r²SCAN gives cubic SrTiO3 (Pm-3m) (+2% biaxial strain in the (001) plane) a computed direct gap Eg,dir of 2.693 eV. When unstrained SrTiO3 (cubic perovskite, Pm-3m) is measured, the smallest direct gap is 3.75 eV (Γ-Γ). PBEsol predicts that Sc2InGaS6 (R3) has a computed direct gap Eg,dir of 1.700 eV. HSE06@PBE gives trigonal MgZn3S4 (P3m1) (-1.2% uniaxial strain along [0001]) a computed direct gap Eg,dir of 3.609 eV. Experiment gives Zn0.75Mg0.25S (alloy, P63mc) a band gap of 3.95 eV (film, 300 K, optical transmission). HSE06@PBE gives KLaZr2O6 (P4/mmm) a computed direct gap Eg,dir of 5.137 eV. PBE predicts that tetragonal MgZnO2 (P-4m2) (at 10 GPa) has a computed direct gap Eg,dir of 2.219 eV. When MgZnO2 (alloy, P63mc) is measured, the band gap is 4.5 eV (film). PBEsol gives LaBiO3 (R3c) (+2% uniaxial strain along [0001]) a computed direct gap Eg,dir of 3.223 eV. r²SCAN+D3(BJ) predicts that 2H epsilon-GaSe has a computed direct gap Eg,dir of 1.463 eV. Experiment gives it a smallest direct gap of 2.03 eV (ε, single crystal, 300 K, from excitonic lineshape fit to absorption edge, E perpendicular to c, optical absorption). PBE predicts that SnGeSi14 (Amm2) has a computed direct gap Eg,dir of 0.631 eV.